{"compound": "Au1 Ca1 Cu1 Ge2", "space_group": "I-4m2, #119", "method": "PET-OMat-S (machine-learned potential)", "remark": "without LO-TO splitting", "maximum zone-center phonon frequency (no LO-TO splitting) [cm^-1]": 240}
{"compound": "La1 Ni1 Ti2", "space_group": "P4/mmm, #123", "system": "lattice parameters set to LaSc2Ni values", "method": "DFT (PBEsol)", "density of states N(E) averaged over approximately EF ± 0.2 eV [states/eV per atom]": 1.945, "avg. Fermi velocity vF [10⁵ m/s]": 1.808, "Drude ħω_p (rms average over x, y and z) [eV]": 3.358, "intraband plasma frequency ωp (E ∥ ab) [eV]": 3.533, "bare c-axis plasma frequency ωp,c [eV]": 2.977, "direction-averaged resistivity scaling figure of merit (ρ0λ) [10⁻¹⁶ Ω m²]": 10.45}
{"compound": "Ag2 As1 Ba2 P1", "space_group": "P-6m2, #187", "method": "PET-MAD-S 1.6 (machine-learned potential)", "E_form [eV per atom]": -0.93}
{"compound": "Co1 Mn1 O3", "space_group": "R3, #146", "system": "lattice parameters set to CoNbO3 values", "method": "revPBE0", "maximum atom-resolved spin moment [μB]": 3.036}
{"compound": "GaS (gallium(II) sulfide)", "space_group": "R-3m, #166", "system": "shear strain of +0.75% between the [11-20] and [0001] directions", "method": "DD-RSH-CAM", "calculated band gap [eV]": 2.91, "observed": "GaS (3-layer polytype, R-3m): band gap 2.55 eV (film, room-temperature photoluminescence)"}
{"compound": "C1 N5 V2 Zr4", "space_group": "P3m1, #156", "method": "r2SCAN meta-GGA", "remark": "doubtful", "basal-plane ρe-ph at 300 K [uOhm cm]": 164.3, "phonon-limited resistivity along the c axis at 300 K [uOhm cm]": 141.6, "electron-phonon coupling constant λ": 0.599, "electronic mean free path at T = 300 K [nm]": 1.970}
{"compound": "CsBr (cesium bromide)", "space_group": "P63/mmc, #194", "method": "HSE06 hybrid DFT", "calculated band gap [eV]": 5.39, "observed": "CsBr (CsCl type, Pm-3m): band gap 7.3 eV (mostly low-temperature values)"}
{"compound": "Nb2 Sn1", "space_group": "Cmmm, #65", "system": "lattice parameters set to Hf2Sn values", "method": "r2SCAN meta-GGA", "density of states N(E) averaged over approximately EF ± 0.2 eV [states/eV per atom]": 0.627}
{"compound": "Ba1 Cl6 Ni1 Zn1", "space_group": "P312, #149", "method": "r2SCAN meta-GGA", "remark": "doubtful", "electron effective mass m* [m₀]": 4.88}
{"compound": "Ba3CoO6", "space_group": "C2/m", "method": "optB86b-vdW", "density of states N(E) averaged over approximately EF ± 0.2 eV [states/eV per atom]": 0.704, "spin polarization around the Fermi energy [%]": -97.79, "maximum atom-resolved spin moment [μB]": 1.486}
{"compound": "MgHfO3", "space_group": "Cmcm", "method": "MACE-MPA-0 (machine-learned potential)", "mean atomic volume [Å^3/atom]": 11.3}
{"compound": "beta-cristobalite SiO2", "space_group": "I-42d", "system": "+2% uniaxial strain along [100]", "method": "DFT (PBEsol)", "wavenumber of the lowest-lying optical phonon at the Brillouin zone centre (negative if imaginary) [cm^-1]": 105.6}
{"compound": "F4 Fr2 Zn1", "space_group": "I4/mmm, #139", "method": "DFT (PBEsol)", "C33 [GPa]": 38.63, "C44 [GPa]": 8.41, "isotropic Poisson ratio (VRH)": 0.304, "aggregate compressional wave velocity VP [km/s]": 2.578, "polycrystalline shear wave velocity [km/s]": 1.369, "elastic Debye temperature θD [K]": 168.9}
{"compound": "Pb2 S2 Se1 Sn2 Te1", "space_group": "Pm, #6", "system": "uniaxially strained by -1.2% along [100]", "method": "r2SCAN+rVV10", "maximum distance from Pb to its first-shell neighbors [Å]": 3.638, "mean transverse strain ε_trans [%]": 0.359}
{"compound": "Ag1 As2 Ga3 Se2", "space_group": "P-4m2, #115", "method": "BLYP", "wavenumber of the lowest-lying optical phonon at the Brillouin zone centre (negative if imaginary) [cm^-1]": 35.54}
{"compound": "S4 Sn1 Ti1", "space_group": "P-3m1, #164", "system": "+0.75% biaxial strain parallel to (0001)", "method": "HSE06+D3(BJ)", "calculated Eg^dir [eV]": 1.440}